Calculations on α-Ti (P6$_3$/mmc, No. 194) with DFT-PBEsol yield a volume of 17 Å^3/atom. In the lab, Ti (P63/mmc) shows a volume of 17.64 Å³/atom (diffraction).
Calculations on stannite copper zinc germanium sulfide (I-42m, no. 121) (+2.4% uniaxial strain along [001]) with DFT-HSE06 yield a volume of 19 Å^3/atom.